{"compound": "TiO2", "space_group": "P3221", "system": "-2.4% biaxial strain in the (11-20) plane", "method": "PET-OMAD-S (machine-learned potential)", "volume [Å³ per atom]": 18.8, "experiment": "unstrained TiO2 (P42/mnm): volume 10.38 Å³/atom (diffraction)"}
{"compound": "WReS3Se", "space_group": "P3m1, no. 156", "method": "PBE+D3(BJ)", "density of states within about 0.2 eV of the Fermi level [states/eV per atom]": 0.413}
{"compound": "GeSb2S4", "space_group": "R3m", "system": "-1.6% biaxial strain in the (0001) plane", "method": "LDA", "energy relative to the unstrained cell [meV/atom]": 4.122, "mean in-plane stress, positive in tension [GPa]": -1.932}
{"compound": "AuGaSe2", "space_group": "R3m, no. 160", "method": "GGA-PBE", "density [g/cm³]": 6.637, "mean distance to the nearest neighbour [Å]": 2.500, "lattice constant a [Å]": 4.271, "mean distance from the Ga site to its 4 nearest neighbours [Å]": 2.575}
{"compound": "Hf3ZrO8", "space_group": "P-4m2, no. 115", "method": "GGA-PBE", "volume [Å³ per atom]": 11.3}
{"compound": "CsCl-type PdMg", "space_group": "Pm-3m, no. 221", "method": "WC", "calculated band gap [eV]": 0.00}
{"compound": "CaCoO2", "space_group": "P4/mmm, no. 123", "method": "GGA-PBE", "volume [Å³ per atom]": 11.7}
{"compound": "SnSi3O8", "space_group": "Pmm2, no. 25", "system": "+2% [001] uniaxial strain", "method": "r²SCAN", "mean electron mass [electron masses]": 0.33}
{"compound": "SC16 GaAs", "system": "under 1.5 GPa pressure", "method": "r²SCAN", "lattice constant a [Å]": 6.913, "density [g/cm³]": 5.817, "mean distance to the nearest neighbour [Å]": 2.408, "shortest distance from As to its first shell of neighbours [Å]": 2.408, "longest distance from As to its first shell of neighbours [Å]": 2.492, "change in volume [%]": -2.132, "experiment": "GaAs (zincblende, F-43m) at ambient pressure: density 5.316 g/cm³ (300 K)"}
{"compound": "SrCaSbI", "space_group": "Pmmm, no. 47", "method": "r2SCAN+D3(BJ)-ATM", "remark": "doubtful: it includes the strain energy of another functional's geometry", "energy of formation [eV per atom]": -1.52}
{"compound": "trigonal Cs3Sb2Br9", "space_group": "P-3m1", "method": "HSE06@PBE", "calculated smallest direct gap [eV]": 2.596, "experiment": "band gap 2.36 eV (trigonal)"}
{"compound": "Ga4P2AsSb", "space_group": "Pmm2, no. 25", "system": "biaxial ε∥ = -2%, (100) plane", "method": "GGA-PBE", "hole mass (harmonic mean over directions) [m_e]": 0.108, "energy relative to the unstrained cell [meV/atom]": 8.951, "mean in-plane stress, positive in tension [GPa]": -2.970}
{"compound": "Hf3ZrC2N2", "space_group": "Pm, no. 6", "system": "+0.5% [001] uniaxial strain", "method": "vdW-DF-cx", "density of states within about 0.2 eV of the Fermi level [states/eV per atom]": 0.247}
{"compound": "Ga4SeS3", "system": "sheet, -0.8% uniaxial strain in its plane, at right angles to a shortest lattice vector", "method": "r2SCAN+D3(BJ)", "remark": "doubtful", "electron affinity [eV]": 3.60}
{"compound": "Mo3S4Se2", "system": "atomically thin sheet", "method": "MS2", "calculated smallest direct gap [eV]": 1.718}
{"compound": "Sr5In4Al", "space_group": "P4/mmm, no. 123", "method": "SevenNet-l3i5 (machine-learned potential)", "energy of formation [eV per atom]": -0.35}